Computed values

When ZrWC (space group Fmmm) is calculated with r2SCAN+rVV10, the density of electronic states g(E) within roughly 0.4 eV on either side of the Fermi level is 0.487 states/eV per atom. We ran DFT (PBEsol) on Pb2HfTiO6 (space group I4mm, #107) and found that its calculated band-gap energy is 2.21 eV. We ran GW (G0W0@PBEsol) on GaAl3As3P (space group R3m, #160) and found that its calculated band-gap energy is 1.82 eV. We ran DFT (PBE) on W3VS4Se4 (space group P-6m2, #187) (remark: doubtful: it includes the strain energy of another functional's geometry) and found that its E_f is -0.67 eV atom⁻¹. We ran PET-OMat-S (machine-learned potential) on InAlSb2 (space group R3m) and found that its E_f is -0.11 eV atom⁻¹. When delafossite YCuO2 (space group R-3m) is calculated with DFT (PBE), the volume is 15.8 Å³/atom. When NbAs (space group I4_1md, #109) is calculated with DFT (PBEsol), the lowest zone-center optical phonon frequency (negative if imaginary) is 149.9 cm⁻¹. When HfZr3Si3Ge (space group Pm, #6) is calculated with MACE-MPA-0 (machine-learned potential) (remark: without LO-TO splitting), the highest optical phonon frequency at Γ is 352 cm⁻¹. When WMo2GeSi5 (space group Cm, #8) (-3.6% uniaxial strain along [010]) is calculated with DFT (r2SCAN), the d_max from Ge to its first coordination shell is 2.675 Å and the mean transverse normal strain is 0.551 %. When Sn3SiGe4 (space group P3m1, #156) is calculated with MS2, the calculated band-gap energy is 0.00 eV. When an ultrathin sheet of FeTaSe4 is calculated with DFT (PBE), the density of electronic states g(E) within roughly 0.2 eV on either side of the Fermi level is 0.286 states/eV per atom and the average in-plane Young's modulus Y2D is 75.55 N/m. We ran DFT (PBE) on InAl3O6 (space group R3, #146) and found that its E_f is -2.60 eV atom⁻¹. We ran MACE-MPA-0 (machine-learned potential) on B2 NiAl (space group Pm-3m) and found that its bulk modulus B0 is 171 GPa. Measurements on NiAl (Pm-3m) find a bulk modulus of 158 GPa. When W2SSe3 (space group P3m1, #156) (-0.75% uniaxial strain along [1-100]) is calculated with r2SCAN+D3(BJ), the lattice parameter along the a axis is 3.246 Å, the c is 12.92 Å, the D_calc is 8.923 g/cm^3, the mean NN distance is 2.483 Å, the shortest center-to-vertex distance in the W coordination polyhedron is 2.412 Å and the d_max from W to its first coordination shell is 2.529 Å. We ran DFT (PBE) on trigonal BaSi2 (-1.5% biaxial strain in the (0001) plane) and found that its calculated band-gap energy is 0.00 eV. Experimentally, unstrained BaSi2 (phase not stated) has a band gap of 1.3 eV (indirect, approximate). When an ultrathin sheet of NbSe2 (+3% uniaxial strain along a shortest lattice vector, other dimensions held) is calculated with DFT (PBE), the work function φ is 4.92 eV. When TiWTe8 (space group P422, #89) is calculated with revPBE (remark: doubtful: it includes the strain energy of another functional's geometry), the E_f is -0.10 eV atom⁻¹. We ran PBE+D4 on Ga3P2As (space group I-4m2, #119) and found that its calculated minimum direct band gap is 1.233 eV. When Pd7Ga3 (space group C2/m) (-2% biaxial strain in the (001) plane) is calculated with DFT (r2SCAN), the calculated band-gap energy is 0.00 eV. We ran DFT (PBE) on VMoSe4 (space group P21/m) and found that its calculated band-gap energy is 0.00 eV. When Ga3AlAs4 (space group P3m1, #156) (+2.4% uniaxial strain along [0001]) is calculated with PBE0, the calculated minimum direct band gap is 1.858 eV. Experiment gives Ga0.75Al0.25As (alloy, F-43m) a band gap of 1.81 eV (film, 300 K, direct, reflectivity). When In2Ti3VO9 (space group C2/m, #12) is calculated with DFT (r2SCAN), the maximum local spin moment is 1.000 μ_B. When K4HF3 (space group P4/mmm) is calculated with DFT (PBEsol), the D_calc is 2.311 g/cm^3, the mean NN distance is 2.655 Å, the lattice parameter along the a axis is 3.790 Å, the c is 10.72 Å and the mean distance between the fluorine site and the 6 closest atoms is 2.675 Å. We ran DFT (PBEsol) on CaAgNiP2 (space group I-4m2) and found that its D_calc is 5.592 g/cm^3, its mean NN distance is 2.469 Å, its lattice parameter along the a axis is 4.034 Å, its c is 9.803 Å and its mean distance between the calcium site and the 16 closest atoms is 3.117 Å. We ran HSE06@PBE on BaPO3 (space group P2_1/c, #14) (+3% uniaxial strain along [100], other dimensions held) and found that its calculated band-gap energy is 6.47 eV. When BiAlSe3 (space group R-3c, #167) is calculated with PET-MAD-S 1.6 (machine-learned potential), the E_f is -0.47 eV atom⁻¹. We ran PBE+D3(BJ) on Ba2AuInCl8 (space group P4mm) (at 1 GPa) and found that its relative volume change is -4.770 %. We ran DFT (PBEsol) on MnFe2Pd3Ni6 (space group Pm, #6) (-0.75% uniaxial strain along [001]) and found that its magnetic moment per atom is 1.18 μB/atom. When RbLaAsCl (space group R3m) (-1% biaxial strain in the (0001) plane) is calculated with DFT (PBEsol), the calculated minimum direct band gap is 1.657 eV. When HfZrO4 (space group Pmmn, #59) (+3% uniaxial strain along [010]) is calculated with DFT (r2SCAN), the strain energy is 7.084 meV/atom and the uniaxial tensile stress (negative in compression) is 6.891 GPa. When LiMn2AsO6 (space group Cmm2, #35) is calculated with PBE+U, the maximum local spin moment is 3.250 μ_B. When GeSnO2 (space group Cmc2_1, #36) is calculated with rVV10, the D_calc is 5.429 g/cm^3, the mean NN distance is 1.998 Å, the lattice parameter along the a axis is 4.790 Å, the b lattice parameter is 4.989 Å, the c is 11.44 Å and the mean distance between the germanium site and the 4 closest atoms is 2.232 Å.